Computed values

compound	space group	functional	remark	result	experiment
hexagonal W3BC2	P-6m2, no. 187	DFT (r2SCAN)	-	bulk modulus 365 GPa	-
triclinic BaLaNbO5	P1, no. 1	DFT (r2SCAN)	-	magnetic moment 0.00 μB per atom	-
AgVF7	Imma	DFT (r2SCAN)	-	ΔE_f -2.38 eV/atom	-
Na2CdZrO4	P2/c	DFT (r2SCAN)	-	r2SCAN high-frequency relative permittivity 3.67	-
cubic NaCrTe2	Fd-3m, no. 227	r2SCAN+rVV10	-	magnetic moment 0.75 μB per atom	NaCrTe2 (P-3m1): saturation moment per atom 0.65 μB (single crystal, in a saturating field, 2 K, SQUID magnetometry)
orthorhombic Li2AuBi	Pnma, no. 62	r2SCAN+D4	-	magnetic moment 0.00 μB per atom	-
hexagonal BiRuTaO7	P63mc, no. 186	r2SCAN+rVV10	-	magnetic moment 0.00 μB per atom	-
trigonal CsFe3Mo2O11	P321, no. 150	r2SCAN+U	-	spin-spiral stabilization energy relative to the most stable collinear configuration 0.0 meV per magnetic atom; spin-spiral rotation angle per unit length 0 ° per nm; spin-spiral turn angle between the closest neighbors that turn, measured from collinear alignment 0.00 deg	-
NaSrAuHgAs2	Pmma	r2SCAN+rVV10	-	volume per atom 24.5 Å³ per atom	-
tetragonal Be13C5N2	I-4m2, no. 119	DFT (r2SCAN)	-	magnetic moment 0.00 μB per atom	-
tetragonal LiAlO2	I-42d, no. 122	r2SCAN+rVV10	-	bulk modulus 106 GPa	-
Al3B2	Pn-3m	DFT (r2SCAN)	-	calculated E_g 0.00 eV	-
cubic ordered W0.5Mo0.5Mn	Fm-3m, no. 225	DFT (r2SCAN)	-	crystallographic density D_x 11.55 g/cm^3; decomposition energy ΔE_d (compound minus competing phases) 259 meV per atom; atomisation energy per atom 4.76 eV/atom; total density of states (TDOS) at E_F 0.99 per eV per atom	-
triclinic Mn3O5	P-1, no. 2	r2SCAN+U	the magnetic order is undecided	maximum local moment m_max 3.47 μB; spontaneous magnetization 1.55 T; absolute spin polarisation at the Fermi level 100 %	-
triclinic Ag2CuSbO4	P1, no. 1	r2SCAN+rVV10	-	ΔE_f -0.90 eV/atom	-
cubic ThNiSn	F-43m, no. 216	DFT (r2SCAN)	-	modulus of rigidity (G) 53 GPa; Young's modulus E 136 GPa	-